DFT results

Crystal	Symmetry	measured	Functional	Remark	Bulk modulus K [GPa]
monoclinic B₄Co₃Fe	Cm	-	PET-OMat-S (machine-learned potential)	-	289
InGa3Al2N6	C2	-	PET-OMAD-S (machine-learned potential)	-	175
rhombohedral CoIr₂Ru₂	R3m	-	r²SCAN	doubtful	308
rhombohedral HI₂Sc	R3m	-	HSE06+D3(BJ)	-	36
monoclinic AsSb₃Sc₆Se₂	C2/m	-	PET-OMat-S (machine-learned potential)	-	73
Ba4SrCa3Bi4	I-42m	-	PET-OMat-S (machine-learned potential)	-	22
monoclinic Co₄Ni	C2/m	-	MACE-MPA-0 (machine-learned potential)	-	211
cubic S₂Ti	Fd3̄m	S2Ti (P-3m1): bulk modulus 45.9 GPa (by x-ray diffraction under pressure)	r²SCAN	-	54
orthorhombic MoNb₂S₈Zr	Pmm2	-	rVV10	-	50
monoclinic CoMn₂Mo₂V	C2/m	-	HSE06	-	290
tetragonal Ba₃O₇Ta₂	I4/mmm	-	PBEsol	-	152
rhombohedral BiLaSbY	R3m	-	HSE06	-	57
monoclinic KRhSe₂	C2/m	-	PET-OMat-S (machine-learned potential)	-	52
triclinic AlGe₂Ni₂Si	P1	-	SevenNet-l3i5 (machine-learned potential)	-	132
monoclinic Cd₄SSeTe₂	Pm	-	PBEsol	-	47
tetragonal Al₂Ga₃N₂P₃	I4̄m2	-	MACE-MPA-0 (machine-learned potential)	-	102
orthorhombic Ca₃CdZn₃	Imm2	-	PBEsol	-	37
orthorhombic Ag₇AlPd	Imm2	-	EAM (force field)	-	104
Li2TlI3	P-4m2	-	WC	-	17
tetragonal NbSn₈Ta₃	P422	-	PET-OMat-S (machine-learned potential)	-	85
Sn2Si4CGe5	R3	-	PBEsol	-	76
monoclinic Co₂CuNi₄Pt₃	C2	-	PET-OMat-S (machine-learned potential)	-	191
monoclinic CGe₃Si₆Sn₂	C2	-	SevenNet-0 (machine-learned potential)	-	74
HfZr2S6	P-31m	-	r²SCAN+D3(BJ)	-	39
monoclinic As₃K₃MgO₁₂Zn₂	C2	-	MACE-MPA-0 (machine-learned potential)	-	46
triclinic Cs₂In₄KO₄Rb	P1	-	MACE-MPA-0 (machine-learned potential)	-	17
Ag2Al2TeSe3	C2	-	PET-MAD-S 1.6+D3(BJ) (machine-learned potential)	-	54
monoclinic Ga₂Te₅	C2/m	-	PET-OMAD-S+D3(BJ) (machine-learned potential)	-	34
monoclinic Ag₅Pt₇	C2/m	-	PBEsol	-	212
orthorhombic In₂Sn₂Sr₃	Immm	-	PBEsol	-	36
trirutile O₆Ta₂Zn	-	-	PBEsol	-	202
monoclinic Ge₄IrPd₂Pt	Pm	-	PBEsol	-	167